DFT results

In2GaP3 (P3m1) by PET-OMat-S+D3(BJ) (machine-learned potential) → mean atomic volume 23.8 Å3/atom
SnSi7Ge8 (Cm) by GFN1-xTB (tight binding) → mean atomic volume 23.6 Å3/atom
KLaTi$_2$O$_6$ (Fm$\bar{3}$m) by optB88-vdW → mean atomic volume 12.0 Å3/atom
mercury telluride (P3$_2$21), (0001) biaxial strain, ε = -2% by PBEsol → mean atomic volume 28.5 Å3/atom; vs experiment: unstrained HgTe (F-43m): volume = 33.50 Å³/atom (diffraction)
Cd2HgS3 (P3m1), -1% biaxial strain in the (0001) plane by PBEsol → mean atomic volume 24.7 Å3/atom
W$_6$PtCo (Pm$\bar{3}$) by PET-OMat-S (machine-learned potential) → mean atomic volume 15.5 Å3/atom
TiHfS$_2$Se$_2$ (P3m1) by PBE+D3(BJ) → mean atomic volume 21.2 Å3/atom
Ta$_2$NbV$_3$N$_6$ (P$\bar{6}$), (0001) biaxial strain, ε = +1% by PBEsol → mean atomic volume 10.5 Å3/atom
ZrMoN$_2$ (R$\bar{3}$m) by r2SCAN → mean atomic volume 11.1 Å3/atom
iridium by optB88-vdW → mean atomic volume 14.5 Å3/atom; vs experiment: volume = 14.15 Å³/atom (diffraction)
Ti$_4$O$_5$ (I4/m), under 12 GPa pressure by PET-OMAD-S (machine-learned potential) → mean atomic volume 9.3 Å3/atom
C15 CaAl$_2$ by r2SCAN → mean atomic volume 21.2 Å3/atom; vs experiment: volume = 21.49 Å³/atom (diffraction)
Pb2Ni2Te5 (P-3m1) by rVV10 → mean atomic volume 27.3 Å3/atom
alpha-quartz-type aluminium phosphate by PBE → mean atomic volume 13.7 Å3/atom; vs experiment: volume = 12.89 Å³/atom (diffraction)
ordered Ga$_{0.5}$Al$_{0.5}$Sb (Cm) by AM05 → mean atomic volume 23.0 Å3/atom
aluminum arsenide, (001) biaxial strain, ε = -3% by LAK → mean atomic volume 22.7 Å3/atom; vs experiment: unstrained AlAs (F-43m): volume = 22.67 Å³/atom (diffraction)
B2 cesium bromide, (110) biaxial strain, ε = -2.4% by LDA → mean atomic volume 34.9 Å3/atom
Co$_3$Au$_5$ (P4mm) by PBE → mean atomic volume 15.4 Å3/atom
BaCaTi$_2$O$_6$ (Amm2), (001) biaxial strain, ε = -1.5% by rigid-ion Morse (force field) (remark: doubtful) → mean atomic volume 11.9 Å3/atom
InGaPAs (P$\bar{4}$m2) by PBEsol → mean atomic volume 24.0 Å3/atom
Cr$_2$AlSbSe$_6$ (R3) by MACE-MPA-0 (machine-learned potential) → mean atomic volume 24.2 Å3/atom
NbMoN$_2$ (P$\bar{6}$m2), under 10 GPa pressure by r2SCAN → mean atomic volume 10.1 Å3/atom
Ta$_4$NbMoC$_2$N$_4$ (P3m1) by MACE-MPA-0 (machine-learned potential) → mean atomic volume 10.9 Å3/atom
PtPdSe$_4$ (P2$_1$/c), -0.8% uniaxial strain parallel to [001] by PBEsol → mean atomic volume 21.7 Å3/atom
Ir$_2$Au$_2$Ga$_3$Al$_3$ (Pm), -0.8% uniaxial strain parallel to [001] by LDA → mean atomic volume 16.0 Å3/atom
Cu2AsBr (P3m1, trigonal) by PBE → mean atomic volume 21.3 Å3/atom
CuGaF$_4$ (R$\bar{3}$m) by PBE → mean atomic volume 11.4 Å3/atom
SrAl2TiO6 (I-42m) by MACE-MPA-0 (machine-learned potential) → mean atomic volume 10.3 Å3/atom
L12 YIn$_3$ by PBE → mean atomic volume 25.2 Å3/atom; vs experiment: volume = 24.33 Å³/atom (diffraction)
Ag$_2$In$_2$Si (Cm), under 4 GPa pressure by PBEsol → mean atomic volume 18.4 Å3/atom
Na2PdC2 (P-3m1) by PBEsol → mean atomic volume 17.9 Å3/atom
HfVWC$_2$ (R3m) by PBEsol → mean atomic volume 11.8 Å3/atom